{"formula": "Ga₄InAs₅", "sg": "Cm", "case": "neutral V_{As} center (site 2 of 5), 30-atom simulation cell", "xc": "DFT-PBEsol", "computed gap between the highest occupied and lowest unoccupied levels [eV]": 0.000}
{"formula": "Pb4Sn3S7", "sg": "Imm2", "case": "neutral S-on-Pb antisite (site 3 of 4), 28-atom cell, from the pure elements", "xc": "mBEEF", "remark": "doubtful: it includes the strain energy of another functional's geometry", "E_form [eV]": 2.8}
{"formula": "InSc₄C₂S", "sg": "P-6m2", "case": "(11-20) facet, thickness t = 8.4 Å", "xc": "DFT-r2SCAN", "mean nearest-neighbour distance [Å]": 2.335, "film thickness (nucleus to nucleus) [Å]": 7.565, "shortest interatomic distance d_min [Å]": 2.108}
{"formula": "Zr3CuAl3Si2", "sg": "P-62m", "xc": "DFT-PBEsol", "single-crystal elastic constant C33 [GPa]": 217.2, "single-crystal elastic constant C44 [GPa]": 113.1, "νH": 0.254, "polycrystalline longitudinal elastic wave velocity vl [km s⁻¹]": 6.736, "transverse acoustic velocity vT in polycrystalline form [km s⁻¹]": 3.870, "ΘD (elastic) [K]": 504.7}
{"formula": "AlB2-type zirconium boride", "sg": "P6/mmm", "xc": "optB88-vdW", "near-Fermi-level density of states (DOS, window half-width ≈ 0.2 eV) [states/eV per atom]": 0.106}
{"formula": "chalcopyrite silver aluminium diselenide", "sg": "I-42d", "case": "S_{Se} center, substitution level 1/16", "observed": "undoped AgAlSe2 (I-42d): band gap 2.55 eV", "xc": "DFT-HSE06", "computed max. energy gap near EF [eV]": 2.345, "computed gap between the highest occupied and lowest unoccupied levels [eV]": 2.345}
{"formula": "VTiO₃", "sg": "R32", "case": "neutral v_{O} center (site 2 of 2), 40-atom cell, μi = μi(pure element)", "xc": "DFT-PBEsol", "E_form [eV]": 5.8}
{"formula": "TaO₂I", "sg": "Cmcm", "xc": "HSE12s", "computed band gap [eV]": 1.5}
{"formula": "Au12Zn3Cu", "sg": "Im-3m", "xc": "DFT-r2SCAN", "mass density [g/cm^3]": 16.44, "mean nearest-neighbour distance [Å]": 2.855, "length of lattice vector a [Å]": 8.093, "average distance d_avg from Cu to the 12 nearest atoms [Å]": 2.854, "average distance d_avg from Zn to the 12 nearest atoms [Å]": 2.864}
{"formula": "AgLiSO₄", "sg": "I-4", "case": "(100) facet, thickness t = 12.7 Å", "xc": "DFT-PBEsol", "IP [eV]": 6.7}
{"formula": "MoTiHfSi₆", "sg": "P2", "case": "Sc_{Ti} center, substitution level 1/4", "xc": "DFT-r2SCAN", "near-Fermi-level density of states (DOS, window half-width ≈ 0.4 eV) [states/eV per atom]": 0.277}
{"formula": "Fe5Ni", "sg": "C2/m", "xc": "DFT-PBEsol", "remark": "not the ground state", "V/N [Å³ per atom]": 10}
{"formula": "common salt (NaCl)", "case": "(001) facet, thickness t = 11.2 Å", "observed": "NaCl (Fm-3m): electron affinity 0.5 eV (single crystal, from Ag vacuum threshold minus Ag contact barrier, internal photoemission threshold)", "xc": "DFT-r2SCAN", "electron affinity (EA) [eV]": 1.1}
{"formula": "Mo₃S₂Se₃Te", "sg": "Cm", "case": "2D sheet, layer count 2", "xc": "r2SCAN+D3(BJ)-ATM+SOC", "remark": "doubtful", "IP [eV]": 4.3}
{"formula": "Nb₃Si₂", "sg": "P4/mbm", "case": "Sc_{Nb} center (6-fold site), substitution level 1/18", "xc": "MACE-MPA-0 (machine-learned potential)", "substitutional energy [eV]": -0.2}
{"formula": "RuTlCs₂F₆", "sg": "Fm-3m", "case": "(110) facet, thickness t = 9.8 Å", "xc": "r2SCAN+D3(BJ)-ATM", "electron affinity (EA) [eV]": 3.7}
{"formula": "Al₃Ag₂Cu₂", "sg": "P1", "xc": "PET-MAD-S 1.6 (machine-learned potential)", "transverse acoustic velocity vT in polycrystalline form [km s⁻¹]": 2.006, "ΘD (elastic) [K]": 274.4}
{"formula": "YSrF₅", "sg": "C2/c", "case": "H_{F} center (2-fold site), substitution level 1/20", "xc": "r2SCAN+D3(BJ)-ATM", "computed max. energy gap near EF [eV]": 5.907, "computed gap between the highest occupied and lowest unoccupied levels [eV]": 5.907}
{"formula": "InSbTe₂", "sg": "R3m", "case": "(11-20) facet, thickness t = 10.7 Å", "xc": "vdW-DF-cx", "IP [eV]": 4.2}
{"formula": "GeSiCSn", "sg": "I212121", "case": "neutral Si-on-C antisite, 32-atom cell", "xc": "DFT-HSE06", "remark": "doubtful: the result may have an error that comes from the set-up or the analysis", "average outward relaxation of the first-neighbor shell around the defect [Å]": 0.317}
{"formula": "KCNS", "sg": "Pbcm", "xc": "DFT (LDA)", "computed max. energy gap near EF [eV]": 3.987, "computed gap between the highest occupied and lowest unoccupied levels [eV]": 3.987}
{"formula": "L21 AlMn₂Ti", "case": "neutral Ti_{Al} center, 32-atom cell, μi = μi(pure element)", "xc": "DFT-PBEsol", "E_form [eV]": 0.4}
{"formula": "NbCoP", "sg": "P-62m", "case": "(10-10) surface, 20.8 Å film", "xc": "DFT-r2SCAN", "mean nearest-neighbour distance [Å]": 2.333, "film thickness (nucleus to nucleus) [Å]": 19.69, "shortest interatomic distance d_min [Å]": 2.246}
{"formula": "Zr₄SeS₇", "sg": "R3m", "xc": "GFN1-xTB (tight binding)", "me* [mₑ]": 1.96}
{"formula": "Zn₂MgS₃", "sg": "Cmc2₁", "xc": "DFT-HSE06", "computed minimum direct band gap [eV]": 3.774}
{"formula": "InZnNO", "sg": "Pca2₁", "case": "(100) facet, thickness t = 5.9 Å", "xc": "MACE-MPA-0 (machine-learned potential)", "specific surface energy [J/m2]": 0.9}
{"formula": "MnRb₂I₆", "sg": "Fm-3m", "case": "(111) facet, thickness t = 19.2 Å", "xc": "r2SCAN+rVV10", "largest atomic spin magnetic moment [μB]": 3.861}
{"formula": "magnesium monoxide (MgO)", "sg": "P6₃mc", "case": "(10-10) facet, thickness t = 11.3 Å", "observed": "MgO (Fm-3m): electron affinity 1 eV", "xc": "HSE03", "electron affinity (EA) [eV]": 2.7}
{"formula": "MgMo4Ir5", "sg": "P4/mmm", "xc": "r2SCAN+SOC", "near-Fermi-level density of states (DOS, window half-width ≈ 0.2 eV) [states/eV per atom]": 0.514}
{"formula": "LuCaNaH₆", "sg": "P-6", "xc": "DFT-PBEsol", "computed max. energy gap near EF [eV]": 2.962, "computed gap between the highest occupied and lowest unoccupied levels [eV]": 2.962}
{"formula": "Al₂CuAg₃", "sg": "P4mm", "case": "(110) facet, thickness t = 10.7 Å", "xc": "DFT-HSE06", "near-Fermi-level density of states (DOS, window half-width ≈ 0.2 eV) [states/eV per atom]": 0.258}
{"formula": "InGeI3", "sg": "Cmcm", "case": "(110) surface, 8.3 Å film", "xc": "vdW-DF3-opt1", "remark": "doubtful: it includes the strain energy of another functional's geometry", "specific surface energy [J/m2]": 0.2}